Computed values

HfZrMo4N6 (space group P3m1), +1.6% biaxial strain in the (0001) plane
functional: PBE
volume: 11 Å³/atom

3R-niobium disulfide
functional: LDA
volume: 18 Å³/atom

CuSe (space group P4/nmm)
functional: r²SCAN+rVV10
volume: 19 Å³/atom
experiment: CuSe (P63/mmc): volume = 19.31 Å³/atom (diffraction)

Pd₂Co₂Fe₃ (space group R3m), -3.6% [0001] uniaxial strain
functional: LDA
volume: 12 Å³/atom

BaSrTi₂O₆ (BST50) (space group Fm3̄m), under biaxial strain of -2.4% in the (110) plane
functional: LDA
volume: 12 Å³/atom

Cu₇Ni (space group Cmmm), at 16 gigapascals
functional: PBE
volume: 11 Å³/atom

Hg₄PbSeTe₄ (space group R3m)
functional: PBEsol
volume: 35 Å³/atom

Sn₂CaSrO₆ (space group P4/mmm)
functional: PBE+U
volume: 14 Å³/atom

Ta₂O₅ (tantalum pentoxide) (space group C2/m)
functional: PET-OMAD-S (machine-learned potential)
remark: doubtful
volume: 14 Å³/atom
experiment: Ta2O5 (Pmmm): volume = 12.73 Å³/atom (diffraction)

ZnCdO₂ (space group Cm), under biaxial strain of +1.5% in the (001) plane
functional: PBE
volume: 15 Å³/atom

Li2MnF6 (space group P-31c), +3% uniaxial strain along [0001]
functional: MACE-MPA-0 (machine-learned potential)
volume: 11 Å³/atom
experiment: unstrained Li2MnF6 (P-3m1): volume = 10.44 Å³/atom (diffraction)

WMoO6 (space group Cmm2), +3% uniaxial strain along [001]
functional: r2SCAN
volume: 14 Å³/atom